{"formula": "NaMo2O2(PO4)(P2O7)", "sg": "P2_1/c, no. 14", "xc": "r2SCAN+U", "volume per atom [Å3/atom]": 13, "experimental value": "volume 12.98 Å³/atom (diffraction)"}